| Compound | Space group | Case | experiment | Method | Remark | Theoretical lowest direct bandgap [eV] |
|---|---|---|---|---|---|---|
| orthorhombic GeTe | #72 | atomically thin sheet, 2-layer slab | - | HSE06@PBE | doubtful: the step to a band edge, which was taken from another method's bands, may not hold here | 0.631 |
| rhombohedral CaSiGe | #160 | (11-20) surface plane, thickness t = 9.7 Å | - | DFT (PBEsol) | - | 0.336 |
| SrCd2P2 | P-3m1 | - | band gap 1.29 eV (a direct gap, at 298 K, by photoluminescence, on a powder) | PW91 | - | 0.772 |
| monoclinic Sc2Sb2SeTe5 | #8 | atomically thin sheet, 1L | - | DFT (PBEsol) | - | 0.314 |
| monoclinic BiSbSe2I2 | #11 | atomically thin sheet, 2-layer slab | - | HSEsol | - | 2.005 |
| ZrO2 | Pca21 | (100) surface, 10.6 Å film | bulk ZrO2 (monoclinic, P21/c): smallest direct gap 5.3 eV (electron energy loss spectroscopy) | HSE06@PBE | - | 5.631 |
| zinc-blende GaP | #216 | (110) surface plane, thickness t = 5.8 Å | bulk GaP (zincblende, F-43m): smallest direct gap 2.78 eV (300 K) | DFT (PBE) | - | 0.908 |
| Ga2AlAs3 | Imm2 | (100) surface, 10.2 Å film | - | PBE0@PBE | - | 2.574 |
| CsCl-type CsI | Pm-3m | (110) surface, 9.6 Å film | bulk CsI (Pm-3m): band gap 6.0 eV | rSCAN | - | 3.988 |
| orthorhombic Mg2SnS3 | #71 | (010) surface plane, thickness t = 5.5 Å | - | HSE06 hybrid DFT | - | 3.121 |
| tetragonal RbCuTe | #129 | (100) surface plane, thickness t = 4.7 Å | - | HSEsol | - | 1.282 |
| MgTa2O6 | Pmn21 | - | MgTa2O6 (P42/mnm): band gap 4.28 eV (absorption edge in optical transmission) | HSE06@PBE | - | 5.116 |
| hexagonal GeO2 | - | (0001) surface plane, thickness t = 9.4 Å | bulk GeO2 (hexagonal, quartz type, P3121): band gap 6.6 eV | DFT-LDA | - | 2.979 |
| orthorhombic tridymite (SiO2) | #20 | (110) surface plane, thickness t = 13.1 Å | bulk SiO2 (P42/mnm): optical gap 8.75 eV (single crystal, 290 K, optical absorption threshold) | HSE06@PBE | - | 3.592 |
| GeBiSbTe4 | R3m | - | GeBiSbTe4 (trigonal, R-3m): band gap 0.2 eV | TPSS | - | 0.561 |
| orthorhombic GaCl2 | #52 | (001) surface plane, thickness t = 14.2 Å | - | HSE06@PBE | - | 4.737 |